Computed values

| compound | space group | case | experiment | theory | remark | result |
|---|---|---|---|---|---|---|
| SbO₂ | I4₁/amd | - | Sb2O4 (phase not stated): formation enthalpy = -213 kcal/mol (298 K) | GGA-PBEsol | doubtful | E_f -1.2 eV/atom |
| ZrSiCSn | P3m1 | - | - | GGA-PBE | - | volume per atom 19 Å³ per atom |
| BiSbSe2Te | R3m | - | - | r²SCAN+D3(BJ) | - | C33 36.54 GPa; C44 19.15 GPa; Poisson's ratio from the Hill-averaged bulk and shear moduli 0.242 |
| CdBi₂S₄ | - | 2D sheet | - | r²SCAN | - | CBM depth below vacuum 4.9 eV |
| Sc₂YAlN₄ | P4/mmm | - | - | PET-OMat-S+D3(BJ) (machine-learned potential) | - | E_f -1.7 eV/atom |
| SnGeO4 | P21/c | +0.8% biaxial strain in the (001) plane | - | rigid-ion Morse (force field) | without LO-TO splitting | maximum zone-center phonon frequency (no LO-TO splitting) 847 cm^-1 |
| TiWSi₄ | F222 | - | - | PW91 | - | E_f -0.4 eV/atom |
| Ni₁₁Ge₂Se₄ | P4mm | -1.2% (001) biaxial strain | - | LDA | - | electronic density of states near the Fermi level (within about 0.4 eV) 0.689 states/eV per atom |
| Ga4PAs3 | Pmm2 | - | - | GGA-PBEsol | - | volume per atom 22 Å³ per atom |
| BiSbTe3 | R3m | - | - | revPBE+D3(BJ) | doubtful: the gap is so narrow that the bands may be crossed or inverted | calculated band gap Eg 0.1 eV |
| InSi₂VO₈ | I4̄m2 | - | - | PET-MAD-S 1.6 (machine-learned potential) | - | volume per atom 10 Å³ per atom |
| ZrSiSe | P4/nmm | - | volume = 18.30 Å³/atom (diffraction) | PET-MAD-S 1.6+D3(BJ) (machine-learned potential) | - | volume per atom 18 Å³ per atom |